First-principles data

With r2SCAN, we obtain for monoclinic BrCa4ClP2 (P2/m, #10) (keeping the Sr4P2ClBr lattice) (remark: without LO-TO splitting) a highest phonon wavenumber at q = 0 (without LO–TO splitting) of 261 cm-1. Calculations on trigonal ZnS (zinc monosulfide) (P3m1, #156) ((10-10) plane strained biaxially by -1%) with PET-MAD-S 1.6 (machine-learned potential) (remark: without LO-TO splitting) yield a highest phonon wavenumber at q = 0 (without LO–TO splitting) of 350 cm-1. Measurements on unstrained ZnS (F-43m) find a highest zone-centre phonon of 276.9 cm⁻¹ (inelastic neutron scattering at room temperature). With PBEsol, we obtain for orthorhombic AgCoNi (Imm2, #44) (keeping the CoNiCu lattice) (remark: without LO-TO splitting) a highest phonon wavenumber at q = 0 (without LO–TO splitting) of 334 cm-1. With PET-OMAD-S (machine-learned potential), we obtain for orthorhombic Mo2Si4TaTi (Pmm2, #25) (uniaxial [010] strain of +3%, laterally clamped) (remark: without LO-TO splitting) a highest phonon wavenumber at q = 0 (without LO–TO splitting) of 396 cm-1. With MACE-MPA-0+D3(BJ) (machine-learned potential), we obtain for rhombohedral GaO3Sc (R-3c, #167) (remark: without LO-TO splitting) a highest phonon wavenumber at q = 0 (without LO–TO splitting) of 694 cm-1. With HSE06, we obtain for hexagonal diamond elemental silicon (P63/mmc, #194) (applied [1-100]–[0001] shear of +4.5%) (remark: without LO-TO splitting) a highest phonon wavenumber at q = 0 (without LO–TO splitting) of 524 cm-1. In the lab, unstrained Si (4-layer polytype, P63/mmc) shows a highest zone-centre phonon of 516 cm⁻¹ (powder, Raman at room temperature). Calculations on YSH (P63/mmc) (+2% biaxial strain in the (11-20) plane) with HSE06 (remark: without LO-TO splitting) yield a highest phonon wavenumber at q = 0 (without LO–TO splitting) of 1214 cm-1. Calculations on trigonal MgSe3Zn2 (P3m1, #156) with PBEsol (remark: without LO-TO splitting) yield a highest phonon wavenumber at q = 0 (without LO–TO splitting) of 310 cm-1. With MACE-MPA-0 (machine-learned potential), we obtain for orthorhombic MgNiPt2 (Cmmm, #65) (applied [010]–[100] shear of +4.5%) (remark: without LO-TO splitting) a highest phonon wavenumber at q = 0 (without LO–TO splitting) of 321 cm-1. With PBEsol, we obtain for Pd4Au (Immm) (remark: without LO-TO splitting) a highest phonon wavenumber at q = 0 (without LO–TO splitting) of 207 cm-1. Calculations on Sr4CdHgAs4 (Cm) (-1% biaxial strain in the (001) plane) with PET-OMat-S (machine-learned potential) (remark: without LO-TO splitting) yield a highest phonon wavenumber at q = 0 (without LO–TO splitting) of 173 cm-1. With LC-ωPBE+SOC, we obtain for hexagonal In2O3 (diindium trioxide) (P63/mmc, #194) (under 2 GPa) (remark: without LO-TO splitting) a highest phonon wavenumber at q = 0 (without LO–TO splitting) of 655 cm-1. In experiments on In2O3 (Ia-3), the highest zone-centre phonon is 636 cm⁻¹ (at 10 K, by Raman spectroscopy, on a single crystal). With PBEsol, we obtain for hexagonal CGeW2 (P63/mmc, #194) (keeping the Nb2GeC lattice) (remark: without LO-TO splitting) a highest phonon wavenumber at q = 0 (without LO–TO splitting) of 588 cm-1. With MACE-MPA-0 (machine-learned potential), we obtain for Pd6Ge2Si (P-6) (remark: without LO-TO splitting) a highest phonon wavenumber at q = 0 (without LO–TO splitting) of 301 cm-1. Calculations on tetragonal LuNbSi (P4/nmm, #129) (keeping the YNbSi lattice) with r2SCAN (remark: without LO-TO splitting) yield a highest phonon wavenumber at q = 0 (without LO–TO splitting) of 290 cm-1. Calculations on rhombohedral Hf3N3Ta (R3m, #160) (keeping the Hf3ZrN3 lattice) with SevenNet-0 (machine-learned potential) (remark: without LO-TO splitting) yield a highest phonon wavenumber at q = 0 (without LO–TO splitting) of 468 cm-1. Calculations on MgZrO3 (R-3c) with r2SCAN+D3(BJ) (remark: without LO-TO splitting) yield a highest phonon wavenumber at q = 0 (without LO–TO splitting) of 758 cm-1. With PBEsol, we obtain for orthorhombic GeNiSi (Pmn21, #31) (remark: without LO-TO splitting) a highest phonon wavenumber at q = 0 (without LO–TO splitting) of 393 cm-1. With PBEsol, we obtain for orthorhombic Ga2TaV (Amm2, #38) ((001) plane strained biaxially by +1.6%) (remark: without LO-TO splitting) a highest phonon wavenumber at q = 0 (without LO–TO splitting) of 301 cm-1. Calculations on tetragonal CrCu2S4 (P-42m, #111) ((001) plane strained biaxially by +2%) with r2SCAN+rVV10 (remark: without LO-TO splitting) yield a highest phonon wavenumber at q = 0 (without LO–TO splitting) of 474 cm-1. With r2SCAN, we obtain for GaAl3N4 (P3m1) (+1.2% uniaxial strain along [0001]) (remark: without LO-TO splitting) a highest phonon wavenumber at q = 0 (without LO–TO splitting) of 825 cm-1. Calculations on orthorhombic Al3Au6Nb2Ta (Cmmm, #65) with PET-OMAD-S (machine-learned potential) (remark: without LO-TO splitting) yield a highest phonon wavenumber at q = 0 (without LO–TO splitting) of 281 cm-1. Calculations on fluorite-type strontium dichloride (ε_[110] = -1.6%, uniaxial) with rev-vdW-DF2 (remark: without LO-TO splitting) yield a highest phonon wavenumber at q = 0 (without LO–TO splitting) of 188 cm-1. Calculations on AlB2Fe2 MAB phase with PBEsol (remark: without LO-TO splitting) yield a highest phonon wavenumber at q = 0 (without LO–TO splitting) of 901 cm-1.